AlClO [Pmmn, No. 59]
functional: r2SCAN+D3
enthalpy of formation: -2.67 eV per atom
experiment: formation enthalpy = -794.8 kJ/mol (powder, 298 K, solution calorimetry)

ilmenite FeO<sub>3</sub>Ti [R-3, No. 148], at the r2SCAN+U geometry
functional: RPA
remark: from ferromagnetic bcc Fe, hcp Ti and O₂ molecules
enthalpy of formation: -2.51 eV per atom
experiment: formation enthalpy = -288.5 kcal/mol (ilmenite)

cotunnite (Cl<sub>2</sub>Pb), r2SCAN+rVV10 optimized structure
functional: G0W0 from r2SCAN
calculated bandgap: 5.64 eV
experiment: band gap = 4.86 eV (probably a direct gap, at an unstated temperature, from optical spectra, on microcrystals embedded in NaCl)

C15 Fe<sub>2</sub>Gd
functional: r2SCANh
enthalpy of formation: 0.06 eV per atom
experiment: formation enthalpy = -34.79 kJ/mol (298 K, solution calorimetry in molten Al)

antifluorite Li<sub>2</sub>Te
functional: HSE06+D3
calculated lowest direct bandgap: 4.44 eV

NiPS<sub>3</sub> [C2/m, No. 12]
functional: MS2
length of lattice vector a: 5.820 Å
b-axis lattice constant: 10.081 Å
c-axis length: 7.023 Å
β: 106.11 °
experiment: a = 5.815, b = 10.087, c = 6.627 Å (monoclinic layered, powder XRD, on the paper's own axes)

IrNb<sub>3</sub> [Pm-3n, No. 223]
functional: MS2
enthalpy of formation: -0.44 eV per atom

dwornikite (NiSO<sub>4</sub>·H<sub>2</sub>O)
functional: LAK
remark: in its own antiferromagnetic order
total magnetic moment per atom: 0.00 μ_B/atom